First-principles data

gallium monoselenide (GaSe) (C2/m)
functional: HSE06+D3
V/N: 24 Å3/atom
expt.: GaSe (P63/mmc): volume 24.24 Å³/atom (diffraction)

KAlO2 (I-42d)
functional: r2SCAN
net magnetic moment μ: 0.0 Bohr magnetons per atom

Na2CaTiPt4 (I4/mmm)
functional: a learned potential, which relaxed it where DFT didn't
MLIP-relaxed volume: 16.65 Å3/atom
formation energy after relaxation with a machine-learned potential only: -0.297 eV/atom
MLIP E$_{hull}$ (MLIP-relaxed structure): 375 meV atom⁻¹

Sc2ZrH6 (I4/mmm)
functional: r2SCAN
enthalpy of formation: -0.7 eV/atom

lutetium copper iron oxide (Lu$_{4}$CuFe$_{2}$O$_{12}$) (C2)
functional: r2SCAN+U
enthalpy of formation: -2.5 eV/atom

Li$_{2}$Mn$_{2}$OTe$_{2}$ (I4/mmm)
functional: r2SCAN
largest altermagnetic band splitting: 1.18 eV
avg. altermagnetic splitting ΔE$_{avg}$: 0.446 eV
E(lowest non-altermagnetic order) − E(lowest altermagnetic order): 0.9 meV per magnetic atom

chromium tungsten oxide (Cr$_{3}$WO$_{8}$) (Immm)
functional: r2SCAN+U
enthalpy of formation: -2.2 eV/atom

Ca2 I6 Th1 (P3m1)
functional: r2SCAN+rVV10
V/N: 39 Å3/atom